Computed values

Formula, Space group, Case, Theory, Remark, Result, experiment
cuprite (Cu2O), -, "(111) surface, 10.0 Å thick", PBEsol+D3(BJ), -, calculated min. direct gap 0.504 eV, "bulk Cu2O (Pn-3m): band gap 2.17 eV (0 K, direct)"
CoGa, -, "slab cut parallel to the (110) plane, roughly 12 Å in thickness, outermost Ga sites occupied by Al", PBE, -, workfunction 4.9 eV, -
β-N4Sn3, P63/m, "(0001) surface, 3.5 Å thick", PBE+D3(BJ), doubtful: it includes the strain energy of another functional's geometry, surface energy σ 1.0 J/m², -
sulvanite-type Cu3S4Ta, -, -, PBEsol, -, lattice parameter along the a axis 5.414 Å, a = 5.514 Å (powder)
dhcp Co, -, "(0001) surface, 13.9 Å thick", LDA, -, N(E) within ~0.2 eV of EF 0.906 states/eV per atom; spin polarisation in the vicinity of the Fermi level -59.77 %; largest local magnetic moment (spin contribution) 1.672 μ_B, -
BiGe2Sb3Se8, Cm, -, PET-OMat-S (machine-learned potential), -, ΔEf -0.2 eV atom⁻¹, -
C5GeSi5Sn, P3m1, "neutral H_i, 36-site supercell", PBEsol, "doubtful: the cells may differ in a second way, such as a distortion that only some of them made, so their differences needn't come from the stated change", N(E) within ~0.4 eV of EF 0.078 states/eV per atom, -
Rh, -, "(111) film, about 9 Å thick, with Cu for the outermost Rh", PBE, -, mean NN distance 2.630 Å; thickness d from the bottommost to the topmost atom 6.406 Å; substituent–host nearest-neighbor distance in the film 2.630 Å, -